Computed values

According to HSE03, Zn3S2Te [I-4m2] has a theoretical minimum direct energy gap of 1.867 eV.

According to DFT-PBE, Cr5NiTe6 [#164] has a formation energy per atom of -0.05 eV atom⁻¹.

According to DFT-PBEsol, ordered InTe0.5Se0.25S0.25 [#42] (pressurized to 1 GPa) has a distance from In to its farthest first-shell neighbor of 3.459 angstrom and a change in cell volume of -4.656 %.

According to DFT-PBE, bcc Bi has a ρ of 11.00 g/cm³, a nearest-neighbor distance averaged over all atoms of 3.447 angstrom, a lattice constant a of 3.981 angstrom and a smallest separation between any bismuth atom and another atom of 3.447 angstrom. As measured, Bi (R-3m) has a density of 9.747 g/cm³ (at STP).

According to DFT-PBEsol, a sheet of Hf2ZrS6 (+1.5% biaxial strain in its plane) has an E_vac − E_CBM of 5.21 eV.

According to MACE-MPA-0 (machine-learned potential), Hf5NbN6 [#164] has a formation energy per atom of -1.69 eV atom⁻¹.

According to MACE-MPA-0 (machine-learned potential), Ga3P2As [#20] has a relative energy vs. I-4m2 ordering of -7.030 meV per atom.

At the r²SCAN+rVV10 level, Sr2GeMnO6 [P-3m1] (remark: not the ground state; doubtful: it includes the strain energy of another functional's geometry) shows a formation energy per atom of -2.52 eV atom⁻¹.

At the PET-OMAD-S (machine-learned potential) level, Ta3WC4 [#47] shows a formation energy per atom of -0.46 eV atom⁻¹.

At the DFT (LDA) level, VCu2Ge [#123] (in the unit cell of VZn2Ge) shows a density of electronic states g(E) within roughly 0.2 eV on either side of the Fermi level of 0.595 states/eV per atom and a ⟨v_F⟩ of 2.983 10⁵ m/s.

At the DFT-PBE level, ordered In0.75Al0.25P0.5As0.5 [#160] shows a C33 of 113.9 GPa, a C44 of 27.12 GPa, a Poisson's ratio ν_H in the Hill approximation of 0.273, a Vickers hardness (empirical model) of 4.689 GPa, a longitudinal wave speed c_L in a polycrystal of 4.656 km s⁻¹ and a transverse sound velocity v_t of the polycrystalline aggregate of 2.603 km s⁻¹.

According to DFT-PBE, ScSi2NbO8 [#119] ((001) biaxial strain, ε = +2.4%) has a harmonic average of the effective mass of holes over crystal directions of 2.264 m₀, an energy difference ΔE with respect to the unstrained lattice of 11.92 meV per atom and an avg. in-plane stress (+ = tension) of 7.258 GPa.

At the DFT-PBEsol level, YTlOSe [Pmm2] (+1.6% biaxial strain in the (010) plane) shows an average volume per atom of 28.2 A^3/atom.

At the PBE+D3(BJ) level, ordered MoSSe0.25Te0.75 [#156] ([11-20]–[1-100] shear strain: +3%) shows an energy difference ΔE with respect to the unstrained lattice of 4.095 meV per atom and a tangential stress of 2.168 GPa.

At the DFT-PBE level, fcc Cu shows a C44 of 74.40 GPa, a Poisson's ratio ν_H in the Hill approximation of 0.341, a longitudinal wave speed c_L in a polycrystal of 4.788 km s⁻¹, a transverse sound velocity v_t of the polycrystalline aggregate of 2.353 km s⁻¹ and an elastic-constant Debye temperature T_D of 341.9 K. In the lab, it shows a C44 of 75.3 GPa, a Poisson's ratio of 0.33 (fcc, polycrystal), a longitudinal speed of sound of 5 km/s (298 K), a transverse speed of sound of 2.325 km/s (polycrystal, 295 K) and a Debye temperature of 310 K (fcc, approximate, temperature dependent).

At the MEAM (force field) level, MnFe4 [#139] ((001) biaxial strain, ε = -1%) (remark: doubtful: it relaxed to a cell whose proportions differ from the given one's by over 8%) shows an average volume per atom of 11.8 A^3/atom.

According to DFT-PBE, wurtzite GaAs [P63mc] has an average volume per atom of 24.0 A^3/atom. Experiment gives GaAs (F-43m) a volume of 22.59 Å³/atom (diffraction).

According to DFT-PBE, ScIn2GaO6 [#146] ((0001) biaxial strain, ε = -3.6%) has a theoretical minimum direct energy gap of 2.498 eV.

According to PBE+U, Fe2Sb3O7 [#36] has a largest atomic spin magnetic moment of 3.730 μ_B.

According to optB88-vdW, HfPtS4 [#10] ((001) biaxial strain, ε = -0.8%) has a theoretical minimum direct energy gap of 0.831 eV.

According to DFT-PBE, Na2HfMoO6 [#146] (remark: doubtful) has a m_e* of 0.61 m₀.

According to PET-OMAD-S (machine-learned potential), ordered Sc0.6Ga0.4N [#139] has an average volume per atom of 10.6 A^3/atom.

According to rev-vdW-DF2, a free-standing 2D crystal of GeTe has an ionisation energy of 4.37 eV.

According to AM05, AlB2-type LuB2 [#191] (-1.5% biaxial strain parallel to (0001), zero out-of-plane strain) has a density of electronic states g(E) within roughly 0.2 eV on either side of the Fermi level of 0.300 states/eV per atom and a ⟨v_F⟩ of 6.907 10⁵ m/s.